Computed values

crystal, space group, experimental value, theory, atomic volume [Å3/atom]
Rh6Gd2B, Fm-3m, -, DFT-r2SCAN, 15.3
MgEr2Se4, Fd-3m, -, DFT-PBE, 27.9
stannite Cu2HgSnSe4, I-42m, volume = 24.25 Å³/atom (diffraction), DFT-HSE06, 24.9
Zr2Ba3TeO9, P-3m1, -, DFT-r2SCAN, 15.3
Rb3Mn2P2Cl, I4mm, -, r²SCAN+rVV10, 28.4
LiNaB2O4, I-4, -, r²SCAN+rVV10, 7.8
GdB2C, Pmma, -, DFT-r2SCAN, 11.5
OsCrCeO6, P21/c, -, r²SCAN+U, 11.6